First-principles data

rock-salt SrO [Fm-3m]
functional: the RPA on formation and cohesion (on r²SCAN's orbitals)
formation energy by the RPA: -3.03 eV per atom
cohesive energy by the RPA: 5.03 eV per atom
experiment: formation enthalpy -141.1 kcal/mol, or -3.059 eV/atom (298 K), cohesive energy 5.205 eV per atom

SnMg$_{2}$GeN$_{4}$ [Pc]
functional: the RPA on formation and cohesion (on r²SCAN's orbitals)
remark: from white Sn
formation energy by the RPA: -0.61 eV per atom

GaAsO$_{4}$ [C222$_{1}$]
functional: the RPA on formation and cohesion (on r²SCAN's orbitals)
remark: from grey As
formation energy by the RPA: -1.73 eV per atom
experiment: GaAsO4 (P3121): formation enthalpy -240.6 kcal/mol (298 K)

ZrCd7 [Fm-3m]
functional: the RPA on formation and cohesion (on r²SCAN's orbitals)
remark: from hcp Zr
formation energy by the RPA: -0.027 eV per atom

Mg$_{3}$In$_{5}$ intermetallic [I4/mmm]
functional: the RPA on formation and cohesion (on r²SCAN's orbitals)
remark: from fcc In
formation energy by the RPA: -0.068 eV per atom

scheelite-type MoCaO$_{4}$
functional: the RPA on formation and cohesion (on r²SCAN's orbitals)
formation energy by the RPA: -2.63 eV per atom
cohesive energy by the RPA: 5.58 eV per atom
experiment: formation enthalpy -1546 kJ/mol (powellite, tetragonal, 298 K)

Heusler AlTiCo$_{2}$ [Fm$\bar{3}$m]
functional: the RPA on formation and cohesion (on r²SCAN's orbitals)
remark: from ferromagnetic hcp Co and hcp Ti
formation energy by the RPA: -0.478 eV per atom
experiment: formation enthalpy -220 kJ/mol (powder, 298 K, high-temperature direct synthesis calorimetry)

Ti3CuO [Cmcm]
functional: the RPA on formation and cohesion (on r²SCAN's orbitals)
remark: from hcp Ti
formation energy by the RPA: -1.19 eV per atom

La$_{2}$B$_{4}$O$_{9}$ [P$\bar{1}$]
functional: the RPA on formation and cohesion (on r²SCAN's orbitals)
formation energy by the RPA: -3.11 eV per atom

SrSiN$_{2}$ [P2$_{1}$/c]
functional: the RPA on formation and cohesion (on r²SCAN's orbitals)
formation energy by the RPA: -1.31 eV per atom
cohesive energy by the RPA: 5.19 eV per atom

HfMnFe4 [F-43m]
functional: the RPA on formation and cohesion (on r²SCAN's orbitals)
remark: from α-Mn
formation energy by the RPA: -0.159 eV per atom

2H-CuYO$_{2}$
functional: the RPA on formation and cohesion (on r²SCAN's orbitals)
formation energy by the RPA: -2.65 eV per atom
cohesive energy by the RPA: 5.76 eV per atom